Formula & Space group & System & Theory & Remark & Result & observed \\
\hline
HfZnAl2 & P3121 & - & DFT-r2SCAN & - & formation energy -0.42 eV/atom & - \\
lithium strontium orthosilicate & P3121 & - & DFT-r2SCAN & without LO-TO splitting & highest zone-center phonon frequency 965 cm-1 & - \\
NbOBr2 & P-1 & - & DFT-HSE06 & - & calculated band gap 1.68 eV & - \\
PdAuTe4 & P2/m & - & r²SCAN+rVV10 & - & share of sunlight that a flat surface absorbs 30 %; plasmonic quality −ε1/ε2 at 300 nm 0.38; ratio of the second-greatest to the greatest of the three principal plasma energies 0.95 & - \\
Ba3WO5Cl2 & Amm2 & - & r²SCAN+rVV10 & without LO-TO splitting & highest zone-center phonon frequency 956 cm-1 & - \\
SrNi2Ge & R-3m & - & DFT-PBEsol & - & resistivity at 300 K of a square wire 8 nm wide 13.6 μΩ cm & - \\
Re3B2 & P-3m1 & - & linear response in PBEsol & - & electron-phonon coupling λ 0.69 & - \\
TlSb(BO3)2 & R-3 & - & DFT-PBEsol & - & formation energy -1.85 eV/atom & - \\
Ce2Ni2Sn & Immm & - & DFT-r2SCAN & - & net magnetic moment 0.40 μB/atom & - \\
TlEr2In3O9 & P63cm & - & DFT-r2SCAN & - & density 8.23 g/cm³; energy above competing phases 47 meV/atom & - \\
zirconia & Pnma & - & DFT-r2SCAN & - & volume 11.9 Å³/atom & ZrO2 (P21/c): volume = 11.88 Å³/atom (diffraction) \\
Bi2MgGeTe5 & P3m1 & - & DFT-r2SCAN & - & net magnetic moment 0.00 μB/atom & - \\
sodium bismuth sulfide & R-3m & - & DFT-r2SCAN & - & formation energy -0.88 eV/atom & - \\
aluminate sodalite Cd4Al6O12Te & - & - & DFT-r2SCAN & - & volume 15.7 Å³/atom & - \\
Th2N2Te & I4/mmm & - & r²SCAN+rVV10 & without LO-TO splitting & highest zone-center phonon frequency 544 cm-1 & - \\
LuZn2 & Imma & - & DFT-r2SCAN & - & formation energy -0.42 eV/atom & - \\
Pb3TeO4I2 & Amm2 & - & DFT-r2SCAN & - & calculated band gap 2.16 eV & - \\
RhAsS & P213 & - & r²SCAN+rVV10 & - & net magnetic moment 0.00 μB/atom & - \\
germanium disulfide & I-42d & - & time-dependent LDA & - & main peak of electron energy loss by TDDFT 18.9 eV & - \\
Tl2GeI4 & P21212 & - & r²SCAN+rVV10 & - & volume 39.4 Å³/atom & - \\
HfAl2B6 & P6/mmm & - & DFT-PBEsol & - & formation energy -0.35 eV/atom & - \\
CeOsAsN & P4/nmm & - & DFT-r2SCAN & - & density 10.13 g/cm³; energy above competing phases 44 meV/atom; cohesive energy 5.91 eV/atom; states at Fermi level 0.34 per eV per atom & - \\
Sr2GaGeP & P21/m & - & DFT-HSE06 & - & calculated band gap 0.39 eV & - \\
Re2RuB & Cmcm & - & time-dependent LDA & - & main peak of electron energy loss by TDDFT 29.3 eV & - \\
Sc2Zr2MoTc7 & R3m & - & linear response in r²SCAN & - & electron-phonon coupling λ 1.19 & - \\
GeCl2 & P21/c & - & rev-vdW-DF2 & - & density 2.87 g/cm³ & - \\
1T-silicon ditelluride & - & - & r²SCAN+rVV10 & - & density 5.62 g/cm³; energy above competing phases 122 meV/atom; cohesive energy 3.24 eV/atom; states at Fermi level 0.49 per eV per atom & SiTe2 (CdI2 type, P-3m1): density = 4.39 g/cm³ (pycnometry) \\
CsCu3Te2 & P-3m1 & - & DFT-HSE06 & - & calculated band gap 2.03 eV & - \\
SnF2 & P4/nmm & start: r²SCAN & G0W0@r²SCAN & - & least direct gap by G0W0 from r2SCAN 6.06 eV; excess of the least direct gap over the band gap by G0W0 from r2SCAN 0.97 eV & - \\
InGaSe3 & Cc & - & DFT-r2SCAN & - & electronic permittivity 6.78; lowest optical vibration at Γ 46 cm⁻¹; highest vibration at Γ, with the longitudinal shift 294 cm⁻¹ & - \\
Li2SrSiS4 & I-42m & - & DFT-r2SCAN & - & static dielectric constant 8.8 & - \\
ThPd5 & Cmmm & - & PBEsol with the coupling to phonons & - & Sommerfeld coefficient γ 4.45 mJ/(mol K²) & - \\